Simulation summary

Ag2Li (P-62m), uniaxial strain ε = -2.4% along [1-100] by PBE -> energy relative to the unstrained cell 2.172 meV/atom, uniaxial stress, positive in tension -1.405 GPa
HgCd3Te4 (P-43m), at a pressure of 2 GPa by SCAN -> theoretical smallest direct gap 0.564 eV [experiment: Cd0.75Hg0.25Te (alloy, F-43m): optical gap 1.15 eV (film, electrodeposited as x = 0.72, annealed at 300 C with Hg loss, optical absorption)]
WTeSe, atomically thin sheet, biaxial strain ε_∥ = +0.75% by LDA -> ionization potential 5.09 eV
Hg2Na3 (P4/mbm) by PET-OMAD-S (machine-learned potential) -> formation energy -0.19 eV/atom [experiment: Hg2Na3 (P42/mnm): formation enthalpy -94.4 kJ/mol]
GaTe, atomically thin sheet, biaxial strain ε_∥ = +1% by r2SCAN -> electron effective mass 0.28 m_e
Hf2Au3In3 (Amm2) by LAK (remark: doubtful: it includes the strain energy of another functional's geometry) -> formation energy -0.12 eV/atom
wurtzite MgO (P63mc), at a pressure of 6 GPa by PET-OMAD-S (machine-learned potential) -> volume 10.7 Å³/atom [experiment: MgO (Fm-3m) at ambient pressure: volume 9.34 Å³/atom (diffraction)]
CuIrNiAl (R3m) by r2SCAN (remark: doubtful: it includes the strain energy of another functional's geometry) -> formation energy -0.22 eV/atom
ZrGe3Si2N8 (C2), +3% biaxial strain in the (001) plane by PBEsol -> electron effective mass 0.31 m_e
VSiO4 (I41md) by PBEsol (remark: doubtful) -> hole mass (harmonic mean over directions) 6.742 m_e, largest spin moment on one atom 0.761 μB
K2TaNbO6 (Pm), -3% biaxial strain in the (001) plane by PBEsol (remark: doubtful) -> electron effective mass 0.40 m_e
HfBa2O4 (I4/mmm) by PBEsol (remark: doubtful) -> volume 16.4 Å³/atom
RuSe2 (Pnnm) by PBE0 -> theoretical smallest direct gap 2.567 eV
Nb2S3Se (P3m1), +1% equibiaxial strain in (0001) by r2SCAN -> density of states within about 0.2 eV of the Fermi level 0.870 states/eV per atom
Na2Ag2Cl3Br (Pmm2), +0.8% equibiaxial strain in (001) by PBE -> longest distance from Na to its first shell of neighbours 2.994 Å, strain normal to the (001) plane -0.785 %
CoCuLiO2 (Pnma) by PBE+U -> volume 10.5 Å³/atom
HfNb5N6 (P-6m2), -1.2% uniaxial strain along [11-20] by PBEsol -> lattice constant a 2.978 Å, lattice constant c 16.53 Å, density 9.584 g/cm³, mean distance to the nearest neighbour 2.187 Å, shortest distance from Nb to its first shell of neighbours 2.168 Å, longest distance from Nb to its first shell of neighbours 2.209 Å
CuCaO2 (Cmcm), fixed SrCuO2 cell by PBE -> density of states within about 0.2 eV of the Fermi level 0.182 states/eV per atom
Sn3PbS2Se2, sheet, -0.75% biaxial strain in its plane by PBEsol -> energy relative to the unstrained cell 1.073 meV/atom, mean in-plane stress, positive in tension -0.490 N/m
bcc Bi by LDA -> volume 29.3 Å³/atom [experiment: Bi (R-3m): volume 35.39 Å³/atom (diffraction)]
WTaSe4 (C2/m), +3% [001] uniaxial strain, lateral dimensions fixed by optB88-vdW (remark: doubtful) -> density of states within about 0.4 eV of the Fermi level 0.458 states/eV per atom
In5AlP6 (P-4m2) by WC -> electron effective mass 0.07 m_e
Ta3Se4 (C2/m) by r²SCAN+SOC -> density of states within about 0.2 eV of the Fermi level 0.475 states/eV per atom
TaCuO3 (Cmcm) by HSE06 -> theoretical smallest direct gap 2.620 eV [experiment: TaCuO3 (R-3c): band gap 2.23 eV (powder, diffuse reflectance)]
NiPdFe (Imm2) by WC -> density of states within about 0.2 eV of the Fermi level 0.719 states/eV per atom, mean Fermi velocity 3.775 10⁵ m/s, spin polarisation near the Fermi level -55.46 %, largest spin moment on one atom 2.868 μB
SrGa2H2 (P-3m1) by PBEsol -> density 5.057 g/cm³, mean distance to the nearest neighbour 1.864 Å, lattice constant a 4.354 Å, lattice constant c 4.581 Å, mean distance from the Sr site to its 6 nearest neighbours 2.552 Å [experiment: a = 4.393, c = 4.699 Å (diffraction)]
PtSnTaS6 (P3m1), at a pressure of 3 GPa by rev-vdW-DF2 -> density of states within about 0.2 eV of the Fermi level 0.231 states/eV per atom
ZrHf3O8 (Pmm2) by PBEsol0 (remark: doubtful: it includes the strain energy of another functional's geometry) -> energy relative to the I-42m order -0.075 meV/atom
rock-salt SiC (Fm-3m) by r2SCAN (remark: doubtful: it includes the strain energy of another functional's geometry) -> energy relative to the R3m structure 835.6 meV/atom
CdCaAsI (Pmm2), fixed CaMgAsI cell by PBE -> electron effective mass 0.21 m_e
SrCaNb2O6 (Imm2) by SevenNet-l3i5 (machine-learned potential) -> lowest optical phonon at the zone centre (negative if imaginary) 47.75 cm⁻¹
Al2B3As5 (R3m) by PET-OMat-S (machine-learned potential) -> bulk modulus 91 GPa